Calculated properties

* ε-Bi2O3: r²SCAN high-frequency dielectric constant ε∞ (r2SCAN) 5.13
* triclinic Ag2W2O7 in P-1: r²SCAN high-frequency dielectric constant ε∞ (r2SCAN) 5.01
* YSBr in Pmmn: r²SCAN high-frequency dielectric constant ε∞ (r2SCAN) 4.34
* 2H-ZnSe: r²SCAN high-frequency dielectric constant ε∞ (r2SCAN) 6.30; vs experiment: ZnSe (phase not stated): electronic permittivity 5.9 (optical dielectric constant)
* orthorhombic AgTa3O8 in Ibam: r²SCAN high-frequency dielectric constant ε∞ (r2SCAN) 5.76
* orthorhombic NaSi2N3 in Cmc2_1: r²SCAN high-frequency dielectric constant ε∞ (r2SCAN) 3.90
* TlMg16Ga7P8N32 in Cm: r²SCAN high-frequency dielectric constant ε∞ (r2SCAN) 4.49
* scheelite-type SrWO4: r²SCAN high-frequency dielectric constant ε∞ (r2SCAN) 3.35
* zincblende GaAs: r²SCAN high-frequency dielectric constant ε∞ (r2SCAN) 11.48; vs experiment: electronic permittivity 10.9 (cubic)
* Ba4ZrN4 in P-1: r²SCAN high-frequency dielectric constant ε∞ (r2SCAN) 6.86
* monoclinic Na2SnSe3 in P2_1/c: r²SCAN high-frequency dielectric constant ε∞ (r2SCAN) 5.13
* tetragonal ordered Mg0.5Zn0.5Te in P-4m2: r²SCAN high-frequency dielectric constant ε∞ (r2SCAN) 6.26
* orthorhombic Cs2TeSe2 in Cmc2_1: r²SCAN high-frequency dielectric constant ε∞ (r2SCAN) 5.68
* monoclinic LaTaO4 in P21/c: r²SCAN high-frequency dielectric constant ε∞ (r2SCAN) 4.74; vs experiment: electronic permittivity 4.63 (monoclinic P21/c, ceramic, 300 K, infrared reflectivity fit)
* LuAsO4 in I41/amd: r²SCAN high-frequency dielectric constant ε∞ (r2SCAN) 3.43
* GaSiO3 in P-31m: r²SCAN high-frequency dielectric constant ε∞ (r2SCAN) 3.29
* Rb2CdSnTe4 in I-42m: r²SCAN high-frequency dielectric constant ε∞ (r2SCAN) 6.28
* orthorhombic KBaPS4 in Pnma: r²SCAN high-frequency dielectric constant ε∞ (r2SCAN) 3.83
* rhombohedral RbZr2Sb3O12 in R-3c: r²SCAN high-frequency dielectric constant ε∞ (r2SCAN) 3.15
* LiNbO3-type MgSnO3: r²SCAN high-frequency dielectric constant ε∞ (r2SCAN) 3.74
* monoclinic CaWO4 in P2/c: r²SCAN high-frequency dielectric constant ε∞ (r2SCAN) 3.91; vs experiment: CaWO4 (scheelite, I41/a): electronic permittivity 3.75 (along c)
* pyrite-type MgTe2: r²SCAN high-frequency dielectric constant ε∞ (r2SCAN) 8.76
* orthorhombic K2LiAlP2 in Ibam: r²SCAN high-frequency dielectric constant ε∞ (r2SCAN) 5.32
* rhombohedral Ca2YSbO6 in R-3: r²SCAN high-frequency dielectric constant ε∞ (r2SCAN) 3.65